DFT results

1. Cu in Fm-3m: GGA-PBEsol average volume per atom 11.4 Å³/atom [experiment: volume 11.79 Å³/atom (293 K, diffraction)]
2. FeCo3 in Cmmm, -1.2% biaxial strain in the (001) plane: MEAM (force field) E_strain 4.014 meV per atom, mean biaxial stress (tension positive) -4.793 GPa
3. C15 Cr2Nb, ε_biax = +1.2% in the (001) plane: GGA-PBEsol average volume per atom 13.6 Å³/atom [experiment: unstrained Cr2Nb (Fd-3m): volume 14.13 Å³/atom (diffraction)]
4. Mo2NbZrN4 in P2/m: GGA-PBEsol lowest zone-center optical phonon frequency (negative if imaginary) -50.57 cm-1
5. In2SeS in P6_3mc: PET-OMat-S+D3(BJ) (machine-learned potential) K0 32 GPa
6. zinc aluminate spinel in Fd-3m, ε_biax = +1.2% in the (001) plane: GGA-PBEsol theoretical lowest direct bandgap 3.832 eV
7. LaAgOS in P4/nmm: GW (G₀W₀@PBE) theoretical electronic band gap 2.11 eV
8. PtTaGe in P4/nmm, under 4 GPa pressure: GGA-PBEsol average DOS within approximately ±0.2 eV of the Fermi level 0.660 states/eV per atom
9. NbRuO4 in Cmmm, under biaxial strain of +2.4% in the (100) plane, other dimensions fixed: revPBE net magnetic moment μ 0.07 μB per atom
10. alpha-tungsten trioxide in P4/nmm, ε_biax = -2% in the (001) plane: SevenNet-0 (machine-learned potential) average volume per atom 14.2 Å³/atom [experiment: unstrained WO3 (P4/nmm): volume 13.83 Å³/atom (diffraction)]
11. YAuH4 in Cmmm, under 4.5 GPa pressure: GGA-PBE average DOS within approximately ±0.2 eV of the Fermi level 0.092 states/eV per atom
12. Sc4InN5 in R-3m, +1.6% biaxial strain in the (0001) plane, other dimensions held: MACE-MPA-0 (machine-learned potential) E_strain 8.962 meV per atom, mean biaxial stress (tension positive) 7.380 GPa
13. Ga3Y2N5 in R-3m: DFT-LDA theoretical lowest direct bandgap 1.638 eV
14. MgCd7Se3Te5 in Cm, +1% uniaxial strain along [010]: GGA-PBE average volume per atom 33.6 Å³/atom
15. HgGeSe2 in Pmn2_1, ε_biax = -2.4% in the (001) plane: GGA-PBE (remark: doubtful: it relaxed to a cell whose proportions differ from the given one's by over 8%) effective mass of electrons 0.32 mₑ
16. CsK in Pm-3m, -3% biaxial strain in the (001) plane, other dimensions held: GGA-PBEsol theoretical electronic band gap 0.00 eV
17. TiMoN2 in P-6m2: rSCAN theoretical electronic band gap 0.00 eV
18. Sr2AgInO4 in P4/mmm: PW91 effective mass of electrons 0.31 mₑ
19. zinc-blende indium phosphide, ε_biax = +1% in the (001) plane: DFT-LDA average volume per atom 25.1 Å³/atom [experiment: unstrained InP (F-43m): volume 25.41 Å³/atom (diffraction)]
20. zirconium disulfide, two-dimensional structure, uniaxially strained by +1.5% along a shortest lattice vector: PET-MAD-S 1.6 (machine-learned potential) lowest zone-center optical phonon frequency (negative if imaginary) 159.7 cm-1
21. CuNiRh2 in Cm, -0.75% axial strain in the [100] direction: optB88-vdW average DOS within approximately ±0.2 eV of the Fermi level 1.395 states/eV per atom, ⟨vF⟩ 2.106 10⁵ m/s
22. Bi2Cd2Te5 in P-3m1, +1.5% axial strain in the [1-100] direction: rev-vdW-DF2 average lateral strain -0.518 %
23. NaBiS2 in P4/mmm: GGA-PBE average volume per atom 23.3 Å³/atom
24. B2 CoAl in Pm-3m: GGA-PBE C13 132.4 GPa, C33 278.1 GPa, C44 142.1 GPa
25. WNbSe4 in P-6m2: rVV10 average volume per atom 22.1 Å³/atom
26. PbSc2B2Se7 in R32: HSE03 theoretical electronic band gap 2.53 eV
27. W3Hf2Ti3Si8 in Pmm2: GGA-PBEsol average DOS within approximately ±0.4 eV of the Fermi level 0.529 states/eV per atom
28. Hf2TiS6 in C2/m: rev-vdW-DF2 lattice parameter along the a axis 13.07 angstrom, unit-cell parameter b 3.547 angstrom, c 8.425 angstrom, density 5.262 g/cc, ⟨dNN⟩ 2.480 angstrom, lattice parameter β (conventional cell) 105.3 °
29. V2LuLaO8 in I-4m2: GGA-PBEsol ΔHf -3.10 eV/atom
30. In5P3As2 in Cm: r2SCAN meta-GGA smallest first-neighbour distance of arsenic 2.627 angstrom, longest As–neighbour distance in the first coordination sphere 2.639 angstrom
31. anti-CdI2-type Ti2O in P-3m1, at 4 GPa: GFN1-xTB (tight binding) average volume per atom 12.3 Å³/atom
32. marcasite-type OsAs2, under biaxial strain of +1.5% in the (010) plane, other dimensions fixed: GGA-PBEsol lowest zone-center optical phonon frequency (negative if imaginary) 128.0 cm-1